Simulation summary

When CuZr (space group Pm-3m) (+2% biaxial strain in the (111) plane, other dimensions held) is calculated with PBEsol, the mean nearest-neighbour distance is 2.793 Å, the shortest bond length from Cu to its first coordination sphere is 2.793 Å and the longest Cu bond length in the first coordination shell is 2.843 Å. When AgCo3 (space group Pm-3m) is calculated with MACE-MPA-0 (machine-learned potential), the bulk modulus B is 167 GPa. We ran HSE06 on orthorhombic Cd₂Mg₂SeTe₃ (space group No. 38) (+1% uniaxial strain along [001]) and found that its calculated E_gap is 1.9 eV. When rhombohedral AuSbSSe (space group No. 160) (at 4 GPa) is calculated with PBE+D3 (remark: doubtful: the gap is so narrow that the bands may be inverted), the reciprocal of the direction-averaged inverse hole effective mass is 0.492 mₑ. We ran PBE on trigonal NiFe₂Ir (space group No. 156) and found that its mean atomic volume is 13 Å³ per atom. We ran PBE+U on GdY4Zn5 (space group P4/mmm) and found that its ΔEf is -0.4 eV per atom. We ran MACE-MPA-0 (machine-learned potential) on orthorhombic SnMnCs₂Te₄ (space group No. 70) (+1.2% uniaxial strain along [010]) and found that its strain energy per atom is 0.164 meV atom⁻¹ and its σ_uniaxial (tensile > 0) is 0.098 GPa. We ran PET-MAD-S 1.6 (machine-learned potential) on L10 ZnNi (space group No. 123) and found that its mean atomic volume is 11 Å³ per atom. In experiments on it, the volume is 12.19 Å³/atom (diffraction). When wurtzite BeO (space group No. 186) (-1% biaxial strain in the (0001) plane) is calculated with GW (G₀W₀@PBEsol), the calculated E_gap is 10.6 eV. Experimentally, unstrained BeO (wurtzite, P63mc) has a band gap of 10.6 eV. When cubic TiO₂ (space group No. 227) is calculated with PBEsol, the conduction-band effective mass is 0.92 mₑ. Experimentally, TiO2 (anatase, I41/amd) has an electron mass of 1 m_e (single crystal). We ran PBEsol+D3(BJ)+SOC on trigonal ZnSiSb₂ (space group No. 156) and found that its density of states N(E) averaged over approximately EF ± 0.2 eV is 0.295 states/eV per atom and its average band velocity magnitude at EF is 4.269 10⁵ m/s. When Co2RuPd2Si5 (space group P4mm) is calculated with PET-OMat-S (machine-learned potential), the ΔEf is -0.3 eV per atom. We ran PBE on tetragonal NaCsTe (space group No. 129) (remark: without LO-TO splitting) and found that its highest optical phonon frequency at Γ is 168 cm⁻¹. When orthorhombic ZnCaF₄ (space group No. 65) is calculated with PBEsol, the mean atomic volume is 14 Å³ per atom. Experimentally, ZnCaF4 (I41/a) has a volume of 13.00 Å³/atom (diffraction). When rutile-type RuO₂ is calculated with r2SCAN, the density of states N(E) averaged over approximately EF ± 0.2 eV is 0.487 states/eV per atom. We ran PBEsol on B27 FeB and found that its density of states N(E) averaged over approximately EF ± 0.2 eV is 0.838 states/eV per atom. When tetragonal MoGe₂ (-1% biaxial strain in the (001) plane) is calculated with PBEsol, the a-axis length is 3.264 Å, the cell parameter along the c axis is 8.232 Å, the density is 9.136 g/cm3, the mean nearest-neighbour distance is 2.666 Å, the shortest bond length from Ge to its first coordination sphere is 2.666 Å and the longest Ge bond length in the first coordination shell is 2.782 Å. When unstrained MoGe2 (MoSi2 type, I4/mmm) is measured, a = 3.31 Å (high-temperature phase). When unstrained MoGe2 (β, MoSi2 type, I4/mmm) is measured, the density is 8.91 g/cm³ (calculated from X-ray cell). We ran PBE on monoclinic NiPdRu₆Si₄ (space group No. 6) (-1.5% biaxial strain in the (001) plane) and found that its a-axis length is 5.212 Å, its unit cell dimension b is 3.950 Å, its cell parameter along the c axis is 7.572 Å, its density is 9.416 g/cm3, its mean nearest-neighbour distance is 2.428 Å and its shortest bond length from Ni to its first coordination sphere is 2.446 Å. We ran PBE on tetragonal RuPdEuAs₂ (space group No. 129) and found that its max. atomic spin moment ms is 6.490 μB. We ran MACE-MPA-0 (machine-learned potential) on awaruite (FeNi₃) and found that its shear modulus (VRH average) is 103.2 GPa, its Hill Young's modulus EH is 266.4 GPa, its c11 is 307.7 GPa, its c12 is 164.3 GPa and its c44 is 131.7 GPa. In the lab, FeNi3 (Pm-3m) shows a C11 of 246 GPa (298 K), a C12 of 153.8 GPa (rectangular parallelepiped resonance) and a C44 of 123 GPa (rectangular parallelepiped resonance). We ran LDA on hexagonal SnS (space group No. 194) and found that its ΔEf is -0.4 eV per atom. In experiments on SnS (Pnma), the formation enthalpy is -100 kJ/mol (298 K). We ran PBEsol on monoclinic In₃Sc₂YN₆ (space group No. 8) and found that its calculated E_gap is 1.1 eV. When Mg7PbSe6Te2 (space group Amm2) (+2.4% uniaxial strain along [001], other dimensions held) is calculated with PBEsol, the reciprocal of the direction-averaged inverse hole effective mass is 2.272 mₑ, the strain energy per atom is 2.638 meV atom⁻¹ and the σ_uniaxial (tensile > 0) is 1.201 GPa. We ran SCAN on orthorhombic HgPbSSe (space group No. 25) (at 6 GPa) and found that its density of states N(E) averaged over approximately EF ± 0.2 eV is 0.198 states/eV per atom and its average band velocity magnitude at EF is 8.575 10⁵ m/s.